{"formula": "Ga4BSb5", "sg": "Imm2, No. 44", "xc": "GGA-PBEsol", "E_form [eV atom⁻¹]": 0.04}
{"formula": "ZnK2O2", "sg": "I4/mmm, No. 139", "xc": "OFR2", "CBM effective mass [m0]": 0.62}
{"formula": "Zn4MgS4Se", "sg": "Imm2, No. 44", "xc": "GGA-PBEsol", "calculated energy gap [eV]": 1.94}
{"formula": "beta-CuPd", "case": "under biaxial strain of -0.5% in the (111) plane", "xc": "PET-OMAD-S (machine-learned potential)", "volume [A^3/atom]": 12.9, "lab value": "unstrained CuPd (Pm-3m): volume 13.34 Å³/atom (diffraction)"}
{"formula": "Zn3CdSe3Te", "sg": "Cm, No. 8", "xc": "Stillinger-Weber (force field)", "ΘD (elastic) [K]": 265.6}
{"formula": "MgInAlSe2S2", "sg": "C2", "xc": "r²SCAN", "D_calc [g/cm3]": 3.578, "average nearest-neighbor distance [angstrom]": 2.358, "a [angstrom]": 8.142, "cell length b [angstrom]": 10.61, "c [angstrom]": 5.784, "β (conventional cell) [°]": 133.9}
{"formula": "AgBr", "sg": "P4_2/mnm, No. 136", "xc": "sX-LDA", "calculated energy gap [eV]": 2.45, "lab value": "AgBr (Fm-3m): band gap 2.6 eV (optical excitation energy)"}
{"formula": "NbTaAsP", "sg": "Pc, No. 7", "xc": "r²SCAN", "E_form [eV atom⁻¹]": -0.88}
{"formula": "Ta", "sg": "Im-3m, No. 229", "case": "uniaxial [001] strain of +1%", "xc": "GGA-PBEsol", "volume [A^3/atom]": 17.7, "lab value": "unstrained Ta (Im-3m): volume 18.01 Å³/atom (diffraction)"}
{"formula": "InRbPH", "sg": "P6_3mc, No. 186", "xc": "PET-OMAD-S+D3(BJ) (machine-learned potential)", "remark": "without LO-TO splitting", "highest optical phonon frequency at Γ [cm⁻¹]": 1532}
{"formula": "Ga3La2Sr", "sg": "P4/mmm, No. 123", "xc": "r²SCAN", "E_form [eV atom⁻¹]": -0.54}
{"formula": "ordered CdSe0.5S0.5", "sg": "Cmmm, No. 65", "xc": "GAM", "maximum zone-centre phonon frequency ω_max of the modelled cell [cm⁻¹]": 264.4, "formation energy referenced to the P42/mnm phases of CdS and CdSe [meV/atom]": 5.309}